DFT results

| crystal | space group | system | functional | remark | result | expt. |
|---|---|---|---|---|---|---|
| ThSi2-type yttrium disilicide | I4_1/amd, no. 141 | - | PET-OMat-S (machine-learned potential) | - | average volume per atom 19.3 Å³/atom | YSi2 (P6/mmm): volume = 17.71 Å³/atom (diffraction) |
| C18H12Cl4 | P-1, no. 2 | - | TM | doubtful: it includes the strain energy of another functional's geometry | formation energy per atom -0.05 eV/atom | - |
| Mg2AgCl5 | Cmcm | - | r²SCAN | - | average electron effective mass 0.48 m_0 | - |
| Sb4Se3 | R-3m, no. 166 | - | r²SCAN | - | average volume per atom 29.6 Å³/atom | - |
| AuCu3-type PuPt3 | - | - | GGA-PBEsol | doubtful | net magnetic moment μ 0.06 μ_B/atom | - |
| Cs2Tl3I2Br3 | C2/m | - | GGA-PBEsol | - | hole effective mass m_h* harmonically averaged over directions 0.778 m_0 | - |
| K2SI3Br3 | Fmm2, no. 42 | - | r²SCAN | - | average volume per atom 35.2 Å³/atom | - |
| NaCl-type cadmium sulfide | - | 5 GPa | r2SCANh | - | calculated band-gap energy 1.31 eV | CdS (greenockite, P63mc) at ambient pressure: band gap = 2.4 eV |
| Sc3InGaN5 | Imm2, no. 44 | - | MACE-MPA-0 (machine-learned potential) | without LO-TO splitting | highest Γ-point phonon frequency 598 cm^-1 | - |
| CoNiAl | P3m1, no. 156 | - | r²SCAN | doubtful | VRH shear modulus G 74.91 GPa; isotropic Young's modulus in the Voigt–Reuss–Hill (VRH) scheme 193.8 GPa; C11 255.7 GPa; C12 112.1 GPa; C13 90.90 GPa; C33 312.4 GPa | - |
| In2Ga5P5Sb2 | R3m, no. 160 | - | SG4 | - | average volume per atom 23.8 Å³/atom | - |
| SiC | I-4 | - | r²SCAN | doubtful | hole effective mass m_h* harmonically averaged over directions 0.468 m_0 | SiC (4H, P63mc): hole mass = 1 m_e (300 K) |
| AgIn5 | Cmmm, no. 65 | - | optB88-vdW | - | electronic density of states near the Fermi level (within about 0.2 eV) 0.443 states/eV per atom | - |
| silver cyanide | R3m, no. 160 | - | rVV10 | - | average electron effective mass 0.62 m_0 | - |
| Sr4GaSi3 | Pmm2, no. 25 | uniaxially strained by +1% along [001], zero transverse strain | GGA-PBEsol | - | electronic density of states near the Fermi level (within about 0.2 eV) 0.398 states/eV per atom; E_strained − E_unstrained 0.524 meV/atom; uniaxial stress (+ tensile, − compressive) 0.648 GPa | - |
| Ca2Ir3Pb | R-3m, no. 166 | - | MACE-MPA-0 (machine-learned potential) | without LO-TO splitting | highest Γ-point phonon frequency 192 cm^-1 | - |
| LiSmPd2P2 | P-3m1, no. 164 | uniaxially strained by -2.4% along [1-100] | BEEF-vdW | - | net magnetic moment μ 0.93 μ_B/atom | - |
| Ta2MoS4Se2 | P-6m2 | +3% biaxial strain in the (0001) plane | r2SCAN+rVV10 | - | lattice strain perpendicular to the (0001) planes -0.897 % | - |
| Cd5Hg2STe6 | Cm, no. 8 | ε_biax = -1.2% in the (001) plane | r²SCAN | - | E_strained − E_unstrained 1.744 meV/atom; average in-plane stress (tensile positive) -0.627 GPa | - |
| K2CaCd2Te4 | C2/m, no. 12 | cell parameters taken from K2SrCd2Te4 | HSE | - | calculated minimum direct band gap 2.095 eV | - |
| V6CrMn | Cmmm | - | r²SCAN | - | average volume per atom 12.6 Å³/atom | - |
| Pt3Ni4 | C2/m, no. 12 | - | PET-OMat-S (machine-learned potential) | - | VRH shear modulus G 80.00 GPa; isotropic Young's modulus in the Voigt–Reuss–Hill (VRH) scheme 213.0 GPa; ν_H 0.331; isotropic aggregate V_P 4.603 km s⁻¹; transverse sound velocity v_t of the polycrystalline aggregate 2.312 km s⁻¹; Θ_D (elastic) 328.3 K | - |
| Hf2TaSi2 | P4/mbm, no. 127 | - | r²SCAN | - | formation energy per atom -0.84 eV/atom | - |
| SrCaZnP2 | Cmc2_1, no. 36 | biaxially strained by -3% in the (001) plane, cell otherwise fixed | HSE | - | calculated band-gap energy 1.56 eV | - |
| Si2CN4 | Aea2, no. 41 | uniaxially strained by +0.5% along [010] | GGA-PBEsol | - | calculated band-gap energy 4.29 eV | - |
| Mg2CdZnTe4 | C2 | - | PBEsol+D3 | - | hole effective mass m_h* harmonically averaged over directions 0.346 m_0; ΔE vs. P-4m2 order -3.340 meV/atom | - |
| AgCuS | Cmcm | -2% biaxial strain in the (001) plane | SevenNet-0 (machine-learned potential) | - | lowest zone-centre optic mode frequency (negative when imaginary) 33.83 cm^-1 | - |
| AgBiSe2 | R3m | - | HSE | - | average volume per atom 31.2 Å³/atom | AgBiSe2 (R-3m): volume = 24.77 Å³/atom (diffraction) |
| HfZrNb2N4 | P3m1, no. 156 | - | rev-vdW-DF2 | - | average volume per atom 13.9 Å³/atom | - |
| BaSnCl4 | P4/mmm, no. 123 | - | HSE | - | average volume per atom 30.2 Å³/atom | - |
| LiAgPbN2 | P-4m2 | - | GGA-PBEsol | without LO-TO splitting | highest Γ-point phonon frequency 459 cm^-1 | - |
| Pb2Cd2SSe3 | Cm, no. 8 | - | HSE | - | calculated minimum direct band gap 1.378 eV | - |